Simulation summary

Crystal	Space group	System	Functional	Calculated E_g [eV]	observed
cubic GeSnO₃	Pm3̄m	-	MS2	1.88	-
monoclinic In₃GaP₄	Cm	-0.5% [001] uniaxial strain	vdW-DF	0.76	In0.75Ga0.25P (P63mc): band gap = 1.6 eV (nanostructure, 10 K, photoluminescence assigned to band-to-band emission)